Simulation summary

When AgSe2Y (space group C2/m, #12) (-0.5% (010) biaxial strain) is calculated with GGA-PBEsol, the lowest optical phonon at the zone centre (negative if imaginary) is 54.66 cm⁻¹, the mean electronic relative permittivity is 8.756 and the long-wavelength refractive index (mean over directions) is 2.959.
We ran HSE12s on Mo3SSe3Te2 (space group P3m1) (on the lattice of Zr3SSe3Te2) and found that its largest spin moment on one atom is 2.184 μB.
We ran HSE on AlMo (space group Cm, #8) and found that its calculated band gap is 0.00 eV.
We ran GGA-PBEsol on Al2CdTe4 (space group P-42m, #111) and found that its bulk modulus is 33 GPa.
When S2Se4Zr3 (space group P3m1, #156) is calculated with rVV10, the calculated band gap is 0.33 eV.
When Ag3P11 (space group Cm, #8) is calculated with HSEsol, the calculated smallest direct gap is 1.824 eV.
We ran HSE on BCo2ScSi (space group I4mm, #107) and found that its formation energy is -0.51 eV per atom.
When AlInSc2 (space group P4/mmm, #123) is calculated with r²SCAN (remark: doubtful: differences from other cells or methods may come from unequal k-meshes, smearings or other settings), the lowest optical phonon at the zone centre (negative if imaginary) is 130.0 cm⁻¹.
When Cu2HgS4Si (space group Pc, #7) (shear strain of +1.5% between the [001] and [010] directions) is calculated with GGA-PBEsol, the lowest optical phonon at the zone centre (negative if imaginary) is 37.83 cm⁻¹.
We ran PET-OMat-S (machine-learned potential) on Al3Cu2Ir (space group Cmmm, #65) and found that its formation energy is -0.46 eV per atom.
We ran rMS-RPBEl on CaInMgZn3 (space group I4/mmm, #139) (remark: doubtful: the cell and its end members may not have kept one structure) and found that its energy of mixing from CaMg2Zn3 and CaIn2Zn3 in the P4/mmm structure is -12.21 meV/atom.
We ran HSEsol on GaIn2Zr (space group I4/mmm, #139) and found that its density of states within about 0.2 eV of the Fermi level is 0.252 states/eV per atom and its mean Fermi velocity is 8.537 10⁵ m/s.
When PdNiAgIn2 (space group P3m1) is calculated with GGA-PBEsol, the volume is 17.7 Å³ per atom.
We ran PET-OMat-S (machine-learned potential) on CuNiTe (space group F-43m, #216) (remark: without LO-TO splitting) and found that its highest zone-center phonon frequency is 207 cm⁻¹.
We ran HSE on AlCdSbSe (space group R3m, #160) (-3.6% (0001) biaxial strain) and found that its calculated smallest direct gap is 1.058 eV.
We ran vdW-DF2 on GaKS4Si (space group I-4, #82) and found that its mean electron effective mass is 0.50 electron masses.
We ran v2-sregTM on HgPbSeTe (space group P-6m2, #187) (constrained to the SnHgSeTe lattice) and found that its calculated band gap is 0.00 eV.
When Bi2Pd (space group Fm-3m, #225) is calculated with GGA-PBEsol (remark: without LO-TO splitting), the highest zone-center phonon frequency is 115 cm⁻¹.
When As5B2Ga2In (space group R3m, #160) is calculated with HSE, the formation energy is -0.01 eV per atom.
We ran HSE on CaOSeZn (space group P6_3mc, #186) (constrained to the CaZnOS lattice) and found that its calculated band gap is 3.46 eV.
We ran GGA-PBEsol on Na2O4SiSr (space group I-42m, #121) (remark: without LO-TO splitting) and found that its highest zone-center phonon frequency is 847 cm⁻¹.
When ScO2 (scandium dioxide) (space group P-1, #2) (under uniaxial strain of +2% in the [001] direction) is calculated with HSE03, the density of states within about 0.2 eV of the Fermi level is 0.174 states/eV per atom, the energy relative to the unstrained cell is 1.405 meV/atom and the uniaxial stress, positive in tension is 1.495 GPa.
When indium vanadate-III (under uniaxial strain of -0.8% in the [100] direction) is calculated with PET-OMat-S+D3(BJ) (machine-learned potential), the volume is 13.9 Å³ per atom. In the lab, unstrained InVO4 (Cmcm) shows a volume of 13.53 Å³/atom (diffraction).
We ran r²SCAN on Ta2C (tantalum hemicarbide) (space group P-31m, #162) and found that its density of states within about 0.2 eV of the Fermi level is 0.328 states/eV per atom.